Cl substituting for O in FrSbO3 (R-3) (1 in 18) was studied in hybrid DFT (HSE06), where its calculated largest gap near EF equals 3.555 eV and its calculated energy of the lowest unoccupied state relative to the highest occupied state equals 0.000 eV.

tetragonal magnesium aluminum selenide (MgAl2Se4) (I-4) was studied in hybrid DFT (HSE06), where its calculated largest gap near EF equals 3.723 eV and its calculated energy of the lowest unoccupied state relative to the highest occupied state equals 3.723 eV.

Within RS-DDH, a neutral aluminum-on-indium antisite (Al_In) (site 2 of 2) in orthorhombic indium gallium aluminum phosphide (In3Ga3Al2P8) (Pmm2) (supercell of 64 atoms) is found to have a calculated largest gap near EF of 2.098 eV and a calculated energy of the lowest unoccupied state relative to the highest occupied state of 2.098 eV.

4H-germanium was studied in DFT (r2SCAN), where its calculated largest gap near EF equals 0.237 eV and its calculated energy of the lowest unoccupied state relative to the highest occupied state equals 0.237 eV.

orthorhombic yttrium tungsten nitride (YWN3) (Cmcm) was studied in hybrid DFT (HSE06), where its calculated largest gap near EF equals 2.113 eV and its calculated energy of the lowest unoccupied state relative to the highest occupied state equals 2.113 eV.

Within hybrid DFT (HSE06), germanium-site selenium (Se_Ge) in tetragonal Zr3GeO8 (I-42m) (1 of 4 replaced) is found to have a calculated largest gap near EF of 4.504 eV and a calculated energy of the lowest unoccupied state relative to the highest occupied state of 4.504 eV.

When AgAlO2 (R-3m) is measured, the band gap is 3.2 eV (3-layer polytype, powder, diffuse reflectance). delafossite silver aluminate (R-3m) was studied in hybrid DFT (HSE06), where its calculated largest gap near EF equals 2.836 eV and its calculated energy of the lowest unoccupied state relative to the highest occupied state equals 2.836 eV.

Gallium-site lead (Pb_Ga) (site 1 of 3) in monoclinic Ga3Al4P6As (Cm) (1 of 9 replaced) was studied in DFT (LDA), where its calculated largest gap near EF equals 1.094 eV and its calculated energy of the lowest unoccupied state relative to the highest occupied state equals 0.000 eV.